Calculated properties

Hg6 S1 Se2 Te3 in P3m1 by PET-OMAD-S (machine-learned potential) (remark: without LO-TO splitting) -> top optical phonon 237 cm⁻¹
Ag2 Mg1 Pb1 S4 in P-42m by PET-OMAD-S (machine-learned potential) (remark: without LO-TO splitting) -> top optical phonon 336 cm⁻¹
Ba2InO3Cl in P4/nmm by DFT-PBEsol (remark: without LO-TO splitting) -> top optical phonon 567 cm⁻¹
coesite (SiO2) by DFT (r2SCAN) (remark: without LO-TO splitting) -> top optical phonon 1226 cm⁻¹ [experimental value: SiO2 (P42/mnm): highest zone-centre phonon 966.2 cm⁻¹ (Raman)]